First-principles data

Within HSE12s+SOC, LuPtP(11-20) [P-6m2, no. 187] (8.1 Å film) is found to have a work function of 4.04 eV.
A substitutional tellurium impurity at the selenium site (2-fold site) in a sheet of WSnS2Se2 (12.5% Te) was studied in PBEsol (remark: doubtful), where its work function equals 5.53 eV.
Within PBEsol, a (100) surface slab of Mo2CoB2 (about 11 Å thick, with Rh for the outermost Co) is found to have a work function of 4.60 eV.
A (0001) surface slab of elemental lithium (about 15 Å thick, with Ag for the outermost Li) was studied in AM05, where its work function equals 3.82 eV.
Within PBEsol, CrNi5(110) [P4/mmm, no. 123] (3.5 Å film) is found to have a work function of 5.01 eV.
Sc2PtPd(110) [Fm-3m, no. 225] (11.5 Å film) was studied in r2SCAN+SOC, where its work function equals 3.62 eV.
The (010) surface of Ru3Pt2Ag [Cm] (6.8 Å film) was studied in HSE06, where its work function equals 4.58 eV.
Within HSE06, V8Sn(101) [I4/mmm, no. 139] (8.6 Å film) is found to have a work function of 3.63 eV.
Within PBEsol, Mn3B2(101) [P4/mbm, no. 127] (5.1 Å film) is found to have a work function of 4.33 eV.
V2MoGe6(001) [C222, no. 21] (13.2 Å film) was studied in HSE06 (remark: doubtful), where its work function equals 4.74 eV.
Within HSE06, Ta2MnFe(110) [P4/mmm, no. 123] (6.4 Å film) is found to have a work function of 4.60 eV.
AgCu2Al4(10-11) [R-3m, no. 166] (12.0 Å film) was studied in HSE06, where its work function equals 4.20 eV.
AuAg4Al(010) [Cmmm, no. 65] (18.8 Å film) was studied in MS0 (remark: doubtful: the k-mesh, or the interpolation on it, may be too coarse), where its work function equals 4.34 eV.
Within PBEsol, yttrium monocarbide(010) [C2/m, no. 12] (7.0 Å film) is found to have a work function of 3.15 eV.
Within PBEsol, LuFeO3 orthoferrite(100) (11.0 Å film) (remark: doubtful) is found to have a work function of 4.57 eV. In experiments on LuFeO3 (hexagonal, P63cm), the work function is 4.6 eV (film, (001) face, UPS).
Sc6In2O(111) [Fm-3m, no. 225] (20.5 Å film) was studied in PBEsol, where its work function equals 3.90 eV.
A (10-10) surface slab of La2Ir (about 11 Å thick, with Lu for the outermost La) was studied in LDA, where its work function equals 3.33 eV.
Within PBEsol, Y3GaSi3(100) [Imm2, no. 44] (9.7 Å film) is found to have a work function of 3.81 eV.
LaZrCu(001) [Cmcm, no. 63] (9.9 Å film) was studied in PBEsol, where its work function equals 3.45 eV.
A (010) surface slab of TaW2Mo (about 11 Å thick (on the ordered crystal's own axes), with Ru for the outermost Mo) was studied in LDA, where its work function equals 4.87 eV.
A two-dimensional structure of MnSeTe [P3m1, no. 156] (1 layer) was studied in r2SCAN+rVV10 (remark: doubtful), where its work function equals 4.79 eV.
Y3Co2Ni(110) [P4/mmm, no. 123] (4.7 Å film) was studied in PBEsol, where its work function equals 2.79 eV.
A sheet of Ni5GaSe2 [I4/mmm] (1 layer) was studied in r2SCAN, where its work function equals 4.88 eV.
Within PBEsol, a (10-10) surface slab of Hf3RhCo2Al3 (about 12 Å thick (on the ordered crystal's own axes)) is found to have a work function of 4.06 eV.